Simulation summary

## alpha-alumina, at 10 GPa
PET-MAD-S 1.6 (machine-learned potential) results
atomic volume: 8.2 Å³/atom
expt.: Al2O3 (R-3c) at ambient pressure: volume 8.49 Å³/atom (298 K, diffraction)

## aluminum tantalate in No. 65
SevenNet-0 (machine-learned potential) results
atomic volume: 10.6 Å³/atom
expt.: AlTaO4 (C2/m): volume 11.73 Å³/atom (diffraction)

## GaSb₃As₄ in No. 160
PET-OMat-S (machine-learned potential) results
atomic volume: 34.1 Å³/atom

## mercury sulfide in No. 186
SevenNet-l3i5+D3(BJ) (machine-learned potential) results
atomic volume: 26.1 Å³/atom
expt.: HgS (F-43m): volume 25.05 Å³/atom (diffraction)